Simulation summary

According to HISS, rhombohedral ZnPb₃S₃Se (No. 160) (lattice fixed to that of SnPb₃S₃Se) (remark: doubtful: a control may not isolate what it is meant to, or may not be quite as described) has a calculated smallest valence-to-conduction band gap at the same k-point of 1.329 eV.
At the BEEF-vdW level, MgGa2SeSTe2 (P1) shows an average electron effective mass of 0.20 m_e.
According to PBEsol, GeSi3 (R3m) (remark: without LO-TO splitting) has a highest-frequency Γ mode without LO–TO splitting of 492 cm-1. As measured, Si0.75Ge0.25 (diamond-type random alloy, Fd-3m) has a highest zone-centre phonon of 502 cm⁻¹ (film, 300 K, Raman scattering).
According to GFN1-xTB (tight binding), orthorhombic Mo-Ru compound MoRu₇ (No. 35) has a V/N of 14.7 A^3/atom.
At the PBEsol+D3 level, monoclinic Bi₂InTe₂Se₂Cl (No. 8) shows a V/N of 27.5 A^3/atom.
According to PBEsol, hexagonal palladium ruthenium germanide PdRuGe (No. 194) has a lowest optical phonon frequency at Γ (imaginary shown as negative) of -42.24 cm-1.
At the BEEF-vdW level, Cs2CaH2F2 (I4/mmm) shows a ΔEf of -1.90 eV per atom.
At the r2SCAN+D3(BJ) level, rhombohedral ScSb₃SeTe₅ (No. 160) shows a D_calc of 6.056 g/cc, a mean nearest-neighbour distance of 2.953 angstrom, an a-axis length of 4.188 angstrom and a mean Sc-site bond distance (CN = 6) of 2.869 angstrom.
At the LDA level, trigonal lanthanum titanium nickel germanide LaTiNi₂Ge₂ (No. 164) shows a near-Fermi-level density of states (DOS, window half-width ≈ 0.2 eV) of 0.632 states/eV per atom.
According to HSE06, trigonal Cu-Zr-Bi compound Cu₂ZrBi₂ (No. 164) has a calculated E_gap of 0.00 eV.
According to r2SCAN+D3(BJ), monoclinic Sb₄Se₄TeS (No. 10) (remark: doubtful: the gap is so narrow that the bands may be inverted) has a reciprocal of the direction-averaged inverse hole effective mass of 0.190 m_e.
According to AM05, orthorhombic Zn₇S₃Te₄ (No. 44) (sheared by +1.5% between the [001] and [100] axes) has a calculated E_gap of 0.60 eV.